formula & space group & system & method & remark & result & experiment \\
\hline
Ni₄Pt₅Rh & P4/mmm & - & DFT-PBEsol & doubtful & DOS near EF (about ±0.2 eV) 1.669 states/eV per atom & - \\
BrFGe & C2/m & - & DD-PBE0 & - & computed minimum direct energy gap 4.316 eV & - \\
Bi₂KO₆Sc & R3 & 38% unlike-species pairs, R3 ordering & DFT-PBEsol & - & average volume per atom 14.5 Å³ per atom & - \\
neptunium disilicide & C2/c & +4.5% (001) biaxial strain & DFT-PBEsol & doubtful & E_strained − E_unstrained 40.69 meV per atom & - \\
NiPt & Amm2 & +1% uniaxial deformation along [001], cell otherwise fixed & CHGNet 0.3.0 (machine-learned potential) & - & E_strained − E_unstrained 0.971 meV per atom; uniaxial stress σ (positive in tension) 2.379 GPa & - \\
NpS & Fm-3m & +2.4% biaxial strain in the (001) plane & DFT (LDA) & without LO-TO splitting & top zone-centre optical mode 321 1/cm & - \\
AgBi₄Cu₂ & R3̄m & - & PET-OMat-S (machine-learned potential) & - & bulk modulus 56 GPa & - \\
Bi₂NaO₁₂Ti₄Tl & Amm2 & - & DFT (r2SCAN) & doubtful & conduction-band effective mass 0.72 mₑ & - \\
Co₄Cu₅Ni & Cm & +1.2% (100) biaxial strain & DFT-PBEsol & - & magnetization M 0.66 Bohr magnetons per atom & - \\
Fe₂MnSi & Fm3̄m & -2% (001) biaxial strain & DFT-PBEsol & - & orbital contribution to the magnetic moment of the most magnetic element 0.010 Bohr magnetons; E_strained − E_unstrained 2.280 meV per atom; mean in-plane stress σ∥ (positive = tensile) -2.812 GPa & - \\
Pb₂Se₅SnZn₂ & R3m & - & PET-MAD-S 1.6 (machine-learned potential) & doubtful: it relaxed to a cell whose proportions differ from the given one's by over 8% & lowest optical phonon frequency at Γ (imaginary shown as negative) -25.54 1/cm & - \\
GeTi4C4Sn & I-4 & - & DFT (r2SCAN) & - & conduction-band effective mass 1.26 mₑ & - \\
Pd₃S & Cmcm & +1% (010) biaxial strain & hybrid DFT (HSE06) & - & computed VBM–CBM gap 0.00 eV & - \\
CoY & Cmcm & at the lattice parameters of YAl & DFT-PBEsol & - & DOS near EF (about ±0.2 eV) 1.074 states/eV per atom; mean Fermi speed 2.394 10⁵ m/s; spin polarisation near the Fermi level -14.58 %; max. atomic spin moment ms 0.990 Bohr magnetons & - \\
HfScLiCuSn4 & Pmm2 & - & DFT (r2SCAN) & - & DOS near EF (about ±0.2 eV) 0.452 states/eV per atom & - \\
OTi₆ & P3̄1c & +2% (0001) biaxial strain & GFN1-xTB (tight binding) & - & average volume per atom 16.2 Å³ per atom & unstrained OTi6 (P-31c): volume = 15.49 Å³/atom (diffraction) \\
Ag₂HgS₂SiTe₂ & C2 & - & PET-MAD-S 1.6 (machine-learned potential) & - & average volume per atom 26.4 Å³ per atom & - \\
AlCo₈Fe₄Si₃ & Pm3̄m & +1.5% (001) biaxial strain & DFT-PBEsol & - & DOS near EF (about ±0.4 eV) 1.002 states/eV per atom; spin polarisation near the Fermi level -63.16 %; max. atomic spin moment ms 2.733 Bohr magnetons; E_strained − E_unstrained 3.861 meV per atom; mean in-plane stress σ∥ (positive = tensile) 4.051 GPa & - \\
YZnGa & Imm2 & - & PET-OMAD-S (machine-learned potential) & - & Hill shear modulus 56.11 GPa; Hill Young's modulus EH 134.7 GPa; energy relative to the P63/mmc phase -5.71 meV per atom; Poisson's ratio νH in the Hill approximation 0.200; isotropic aggregate VP 4.816 km s⁻¹; transverse wave speed cT in a polycrystalline solid 2.948 km s⁻¹ & - \\
Fe₃N₄Ni & P4̄3m & - & rSCAN & - & formation enthalpy 0.00 eV/atom & - \\
Bi₂S₂Se & Immm & - & DFT (LDA) & - & formation enthalpy -0.37 eV/atom & - \\
AgRu₇ & Fmm2 & - & DFT-PBEsol & - & formation enthalpy 0.28 eV/atom & - \\
PtS₁₀Sn₄ & C2/m & - & rev-vdW-DF2 & - & average volume per atom 22.2 Å³ per atom & - \\
Au3In2 & P-3m1 & - & r2SCAN-L & - & DOS near EF (about ±0.2 eV) 0.285 states/eV per atom & - \\
Ni9SbSn2 & P4/mmm & - & DFT-PBEsol & - & DOS near EF (about ±0.4 eV) 0.598 states/eV per atom & - \\
hexagonal molybdenum phosphide & - & under +3.6% shear between [112̄0] and [0001] & DFT-PBEsol & - & DOS near EF (about ±0.2 eV) 0.386 states/eV per atom; mean Fermi speed 6.254 10⁵ m/s; E_strained − E_unstrained 10.60 meV per atom; tangential stress 6.647 GPa & - \\
Al₄GeRu₆Si & C2/m & under uniaxial strain of +0.5% in the [100] direction & DFT-PBEsol & - & DOS near EF (about ±0.4 eV) 0.567 states/eV per atom; E_strained − E_unstrained 0.316 meV per atom; uniaxial stress σ (positive in tension) 1.593 GPa & - \\
Ag₃Re₅ & Cmm2 & - & PET-MAD-S 1.6 (machine-learned potential) & - & lowest optical phonon frequency at Γ (imaginary shown as negative) -87.95 1/cm & - \\
Ca₃Mg & Cmcm & - & DFT (r2SCAN) & - & a-axis length 4.037 Å; b-axis lattice constant 14.28 Å; lattice constant c 10.62 Å; crystallographic density Dx 1.568 g/cm3; average distance from each atom to its closest neighbor 3.434 Å; shortest Ca–neighbor distance in the first coordination shell 3.427 Å & - \\
PtAu15 & P-6m2 & - & DFT (r2SCAN) & - & formation enthalpy 0.01 eV/atom & - \\
CdTe₂Zn & R3m & -2% (0001) biaxial strain & vdW-DF-cx+U & - & E_strained − E_unstrained 6.087 meV per atom; mean in-plane stress σ∥ (positive = tensile) -1.607 GPa & - \\
α-iron & - & under uniaxial strain of -2.4% in the [111] direction & PET-OMat-S (machine-learned potential) & - & E_strained − E_unstrained 5.306 meV per atom; uniaxial stress σ (positive in tension) -6.507 GPa & - \\